PbGeS3 (P21/c, monoclinic)
functional: DFT (r2SCAN)
volume per atom: 30.0 A^3/atom

RbNbSe2 (P63/mmc)
functional: hybrid DFT (HSE06)
volume per atom: 23.7 A^3/atom

Y2AgHg3 (Pmm2, orthorhombic)
functional: r2SCAN+rVV10
volume per atom: 22.9 A^3/atom

V4SiSb2 (I4/mcm, tetragonal)
functional: r2SCAN+rVV10
volume per atom: 16.7 A^3/atom

Cs3Sc2Cl9 (R-3c, rhombohedral)
functional: r2SCAN+rVV10
volume per atom: 29.2 A^3/atom
measured: volume 30.19 Å³/atom (diffraction)

CoAlSi (P4/nmm, tetragonal)
functional: DFT (r2SCAN)
volume per atom: 13.6 A^3/atom

SrCdBi2 (I4/mmm, tetragonal)
functional: DFT (r2SCAN)
volume per atom: 31.8 A^3/atom

BaPd5 (P6/mmm, hexagonal)
functional: DFT (r2SCAN)
volume per atom: 19.3 A^3/atom

Li3MgAu2In2 (P-4m2, tetragonal)
functional: DFT (r2SCAN)
volume per atom: 17.4 A^3/atom

Zr2Be2P3 (R-3m, rhombohedral)
functional: DFT (r2SCAN)
volume per atom: 15.6 A^3/atom

CsTa3Te3 (P63/m, hexagonal)
functional: r2SCAN+rVV10
volume per atom: 30.6 A^3/atom

CaO (P63/mmc)
functional: DFT (r2SCAN)
volume per atom: 13.9 A^3/atom
measured: CaO (Fm-3m): volume 13.94 Å³/atom (298 K, diffraction)

TlGa2S2 (P-6m2, hexagonal)
functional: r2SCAN+rVV10
volume per atom: 23.1 A^3/atom

Pt2In3 (P-3m1, trigonal)
functional: DFT (r2SCAN)
volume per atom: 20.1 A^3/atom

Zr3Sb (I-4)
functional: DFT (PBEsol)
volume per atom: 22.4 A^3/atom

MgPt2Ga (P4/mmm, tetragonal)
functional: DFT (r2SCAN)
volume per atom: 14.9 A^3/atom

LiLaSnGe (Cmcm)
functional: DFT (r2SCAN)
volume per atom: 22.8 A^3/atom

Y2O2(O2) (C2/m, monoclinic)
functional: hybrid DFT (HSE06)
volume per atom: 12.8 A^3/atom
measured: Y2O2(O2) (P21/c): volume 17.16 Å³/atom (diffraction)

GaSbH2Cl2 (Imm2)
functional: r2SCAN+D4
volume per atom: 24.3 A^3/atom

K2SbAs2 (C2/m, monoclinic)
functional: DFT (PBE)
volume per atom: 37.1 A^3/atom

MgCdAs (F-43m, cubic)
functional: DFT (PBEsol)
volume per atom: 23.3 A^3/atom

D022 HfAl3
functional: DFT (r2SCAN)
volume per atom: 17.0 A^3/atom

K2ZrS3 (C2/c, monoclinic)
functional: r2SCAN+rVV10
volume per atom: 28.4 A^3/atom

Zr2TlC MAX phase
functional: DFT (r2SCAN)
volume per atom: 18.6 A^3/atom

LiSi2P5 (C2/m, monoclinic)
functional: r2SCAN+rVV10
volume per atom: 20.3 A^3/atom

ScNiAsH (P4/nmm, tetragonal)
functional: DFT (r2SCAN)
volume per atom: 12.2 A^3/atom

LiCuSbO4 (P2/m, monoclinic)
functional: DFT (r2SCAN)
volume per atom: 11.5 A^3/atom

PbSnO3 (R3c)
functional: DFT (r2SCAN)
volume per atom: 13.7 A^3/atom
measured: PbSnO3 (Fd-3m): volume 15.39 Å³/atom (diffraction)

CaCl2-type CaBr2
functional: rev-vdW-DF2
volume per atom: 32.1 A^3/atom
measured: volume 32.74 Å³/atom (diffraction)

WI4Cl2 (P-1)
functional: r2SCAN+rVV10
volume per atom: 32.6 A^3/atom

CuCdSi3As5 (P1, triclinic)
functional: hybrid DFT (HSE06)
volume per atom: 21.9 A^3/atom

Mg2Pt (I4/mcm, tetragonal)
functional: DFT (PBEsol)
volume per atom: 18.6 A^3/atom